Computed values

When unstrained ZnSe (zinc blende, F-43m) is measured, the highest zone-centre phonon is 205 cm⁻¹ (powder, 300 K, Raman scattering). According to r2SCAN, ZnSe (zinc selenide) [R3m, rhombohedral] (+2% biaxial (0001) strain at constant perpendicular cell length) (remark: without LO-TO splitting) has a maximum zone-center phonon frequency (no LO-TO splitting) of 228 cm-1.
At the DD-r2SCANH level, BaCu2Te2 [P-3m1, trigonal] (in the unit cell of SrCu2Te2) shows a computed minimum vertical band gap of 1.610 eV.
At the r2SCAN level, Zn5S2Se3 [Imm2] (+2.4% uniaxial strain along [010]) (remark: without LO-TO splitting) shows a maximum zone-center phonon frequency (no LO-TO splitting) of 319 cm-1.
At the HSE06 level, SbTe5 [P2/m] (+3% biaxial strain in the (001) plane, other dimensions held) (remark: without LO-TO splitting) shows a maximum zone-center phonon frequency (no LO-TO splitting) of 158 cm-1.
According to PET-OMAD-S (machine-learned potential), BaSrW2O8 [I-4m2] has a lowest optical phonon frequency at Γ (imaginary shown as negative) of 50.59 cm-1.
At the PBEsol level, ZrTa3B4 [Pmm2, orthorhombic] shows an enthalpy of formation of -0.83 eV/atom.
According to WC, TaPt2 [Immm] (at 12 GPa) has a computed electronic band gap of 0.00 eV.
At the r2SCAN+D4 level, Be2ZnCdSe4 [I-4, tetragonal] shows an enthalpy of formation of -0.85 eV/atom.
At the vdW-DF-cx level, Ba2MgInAu4Zn4 [C2/m] shows a N(E) within ~0.4 eV of E_F of 0.438 states/eV per atom.
According to r2SCAN, Ti2VC3 [P4/mmm, tetragonal] has a volume per atom of 9.7 A^3/atom.
According to HSE06, CoNi2RhAl4 [Pmmm, orthorhombic] has an enthalpy of formation of -0.78 eV/atom.
At the PET-MAD-S 1.6+D3(BJ) (machine-learned potential) level, InGaAt6 [C2] shows a bulk modulus B of 19 GPa.
According to PBEsol, RbTcF6 [Fm-3m, cubic] (+2% (110) biaxial strain) (remark: without LO-TO splitting) has a maximum zone-center phonon frequency (no LO-TO splitting) of 657 cm-1.
At the PBEsol level, Pb2HgSnTe4 [R3m, rhombohedral] shows a volume per atom of 31.1 A^3/atom.
According to LDA, ilmenite CdSnO3 [R-3] has an enthalpy of formation of -1.74 eV/atom.
At the r2SCAN level, MoPt2-type VPt2 shows a N(E) within ~0.2 eV of E_F of 0.648 states/eV per atom and a mean Fermi velocity ⟨v_F⟩ of 4.923 10⁵ m/s.